DFT results

HSE predicts that LaYSb (space group P4/nmm) has a density of states within about 0.4 eV of the Fermi level of 0.656 states/eV per atom, a shear modulus (Hill average) of 38.55 GPa, a Young's modulus (Hill average) of 95.42 GPa, an elastic constant C11 of 98.45 GPa, an elastic constant C12 of 51.47 GPa and an elastic constant C13 of 27.25 GPa.

r²SCAN gives a neutral arsenic vacancy (site 3 of 3) in In₃Ga₃N₂As₄ (space group Cm) (pure-element reservoirs, 36-atom supercell) a formation energy of 3.12 eV.

GGA-PBEsol gives Ta₂WMn (space group Pmma) a density of states within about 0.4 eV of the Fermi level of 0.556 states/eV per atom, a shear modulus (Hill average) of 110.6 GPa, a Young's modulus (Hill average) of 290.1 GPa, a Poisson's ratio (Hill average) of 0.312, a longitudinal speed of sound in a polycrystal of 4.979 km/s and a transverse speed of sound in a polycrystal of 2.604 km/s.

HISS predicts that CoPt₃Ni₂Al₅Cd (space group C2/m) (two dopants in close proximity) (remark: not the ground state) has a density of states within about 0.4 eV of the Fermi level of 0.219 states/eV per atom, a spin polarisation near the Fermi level of -1.97 %, a net spin moment of the cell of 4.57 μB and a largest spin moment on one atom of 1.809 μB.

HISS gives BaAg₃Te₃ (space group R3̄) a density of states within about 0.4 eV of the Fermi level of 0.509 states/eV per atom.

r²SCAN gives CrCoPt₂ (space group I4/mmm) (remark: not the ground state) a formation energy of -0.23 eV/atom.

r2SCAN+D3(BJ)-ATM predicts that silicon substituting for boron in a sheet of BSe (site fraction 1/32) has a net spin moment of the cell of 1 μB and a largest spin moment on one atom of 0.052 μB.

MS1 predicts that tin substituting for arsenic in In₃AlN₃As (space group P3m1) (site fraction 1/4) (remark: doubtful: it includes the strain energy of another functional's geometry) has a substitution energy of 2.11 eV.

PET-OMAD-S (machine-learned potential) predicts that InAlPSb (space group P21/m) (remark: without LO-TO splitting) has a highest zone-center phonon of 365 cm-1.

HSE gives a (100)-oriented surface of YRuZn₂ (space group I4/mmm) (6.0-Å-thick slab) a density of states within about 0.2 eV of the Fermi level of 0.652 states/eV per atom.

HSE gives a (112̄0)-oriented surface of Sc₂NS (space group P6₃/mmc) (5.0-Å-thick slab) a work function of 2.42 eV.

GGA-PBEsol gives a (101)-oriented surface of Hf₅MnFe₄ (space group P4/mmm) (12.2-Å-thick slab) a work function of 3.91 eV.

vdW-DF3-opt2 gives TiTa₂W₂Mo₄ (space group C2/m) a density of states within about 0.2 eV of the Fermi level of 0.550 states/eV per atom.

r²SCAN predicts that Fe₅Al₄Si (space group P4/mmm) (remark: doubtful: it relaxed to a cell whose proportions differ from the given one's by over 8%) has a volume of 11.9 Å³/atom.

DFT-LDA gives a neutral Bi vacancy in Ti2MoBi (space group P4/mmm) (32-atom cell, from the pure elements) (remark: doubtful: it includes the strain energy of another functional's geometry) a formation energy of 1.69 eV.

r²SCAN predicts that a neutral germanium antisite on the nickel site in Ti₂PtNiGe₂ (space group P4̄m2) (supercell size: 24 atoms) has a mean outward shift of the defect site's first shell of neighbours of 0.120 Å and a largest shift of a host atom of 0.127 Å.

HSEsol gives Zr₆Al₂InN₃ (space group Cmcm) (remark: doubtful: it includes the strain energy of another functional's geometry) an energy of mixing from Zr2InN and Zr2AlN in the P63/mmc structure of 5.530 meV/atom.

PET-OMat-S (machine-learned potential) predicts that Fe₈Al₂Si (space group C2/m) has a lowest optical phonon at the zone centre (negative if imaginary) of 151.1 cm⁻¹.

PET-OMat-S (machine-learned potential) gives Fe substituting for Co in LaCoPdSb2 (space group Cmme) (1 in 6) a substitution energy of 0.58 eV.

GGA-PBEsol predicts that a (112̄0)-oriented surface of InAl₄As₄Sb (space group R3m) (4.1-Å-thick slab) has an electron affinity of 3.76 eV.

DFT-LDA gives a neutral magnesium self-interstitial in MgZr₃ (space group Pmmn) (supercell size: 32 atoms) a density of states within about 0.4 eV of the Fermi level of 1.070 states/eV per atom.

GGA-PBEsol gives neutral hydrogen in an interstitial position in Ca₄La₂As₃O₂ (space group I4/mmm) (pure-element reservoirs, 44-atom supercell) a formation energy of -0.71 eV.

r2SCAN+rVV10 gives a vanadium substitutional in alpha-Fe (site fraction 1/32) (remark: doubtful) a substitution energy of -0.64 eV.

r2SCAN+SOC predicts that HgSe (space group Cmc21) has a volume of 29.3 Å³/atom. As measured, HgSe (F-43m) has a volume of 28.15 Å³/atom (diffraction).